Simulation summary

yttrium monosilicate (Pnma) was studied in DFT-HSE06, where its electronic part of the relative permittivity (εel) equals 3.39, its optical index n equals 1.84, its birefringence equals 0.030, its normal-incidence reflectivity from ε∞ equals 0.088 and its electronic part of the polarisability (αel) equals 10.5 Å³ per formula unit. Experimentally, Y2SiO5 (C2/c) has an electronic permittivity of 3.12 (middle principal value, infrared generalized ellipsometry) and a refractive index of 1.8 (at 420 nm, at emission peak wavelength). ScSr2F7 (P21/c) was studied in DFT-r2SCAN, where its electronic part of the relative permittivity (εel) equals 2.36, its ionic part of the relative permittivity equals 6.27, its optical index n equals 1.54, its birefringence equals 0.008, its normal-incidence reflectivity from ε∞ equals 0.045 and its electronic part of the polarisability (αel) equals 10.1 Å³ per formula unit. Within DFT-r2SCAN, Ca2La3Sb3O14 (R-3m) is found to have an electronic part of the relative permittivity (εel) of 3.93, an ionic part of the relative permittivity of 12.5, an optical index n of 1.98, a birefringence of 0.029, a normal-incidence reflectivity from ε∞ of 0.109 and an electronic part of the polarisability (αel) of 36.1 Å³ per formula unit. Within DFT-HSE06, calcium borohydride borate (Cmc21) is found to have an electronic part of the relative permittivity (εel) of 2.78, an optical index n of 1.67, a birefringence of 0.017, a normal-incidence reflectivity from ε∞ of 0.063 and an electronic part of the polarisability (αel) of 18.7 Å³ per formula unit. IrP2 (P21/c) was studied in DFT-r2SCAN, where its electronic part of the relative permittivity (εel) equals 15.0, its ionic part of the relative permittivity equals 5.25, its optical index n equals 3.88, its birefringence equals 0.164, its normal-incidence reflectivity from ε∞ equals 0.348 and its electronic part of the polarisability (αel) equals 9.01 Å³ per formula unit. Within DFT-HSE06, CdMgS2 (P3m1) is found to have an electronic part of the relative permittivity (εel) of 4.37, an optical index n of 2.09, a birefringence of 0.011, a normal-incidence reflectivity from ε∞ of 0.125 and an electronic part of the polarisability (αel) of 12.1 Å³ per formula unit. Within DFT-r2SCAN, Ba3Bi2O8 (R-3m) (remark: has imaginary modes) is found to have an electronic part of the relative permittivity (εel) of 4.03, an optical index n of 2.01, a birefringence of 0.063, a normal-incidence reflectivity from ε∞ of 0.112, an electronic part of the polarisability (αel) of 29.0 Å³ per formula unit and a largest ωLO among the polar modes of 714 cm-1. Within DFT-HSE06, CoH10P4O16 (P-1) is found to have an electronic part of the relative permittivity (εel) of 2.42, an optical index n of 1.56, a birefringence of 0.066, a normal-incidence reflectivity from ε∞ of 0.047 and an electronic part of the polarisability (αel) of 22.2 Å³ per formula unit. Within DFT-r2SCAN, GaSiO3 (P-31m) is found to have an electronic part of the relative permittivity (εel) of 3.30, an ionic part of the relative permittivity of 4.45, an optical index n of 1.82, a birefringence of 0.068, a normal-incidence reflectivity from ε∞ of 0.084 and an electronic part of the polarisability (αel) of 5.92 Å³ per formula unit. In2Ge2O7 (Fd-3m) was studied in DFT-HSE06, where its electronic part of the relative permittivity (εel) equals 4.08, its optical index n equals 2.02, its birefringence equals 0.000, its normal-incidence reflectivity from ε∞ equals 0.114 and its electronic part of the polarisability (αel) equals 14.0 Å³ per formula unit. Ni7Ba6F26 (Immm) was studied in r2SCAN+U and HSE06 (remark: has imaginary modes), where its electronic part of the relative permittivity (εel) equals 2.45, its ionic part of the relative permittivity equals 7.48, its optical index n equals 1.57, its birefringence equals 0.013, its normal-incidence reflectivity from ε∞ equals 0.049 and its electronic part of the polarisability (αel) equals 41.9 Å³ per formula unit. AgThPO (P4/nmm) was studied in DFT-HSE06, where its electronic part of the relative permittivity (εel) equals 11.3, its optical index n equals 3.36, its birefringence equals 0.473, its normal-incidence reflectivity from ε∞ equals 0.293 and its electronic part of the polarisability (αel) equals 12.9 Å³ per formula unit.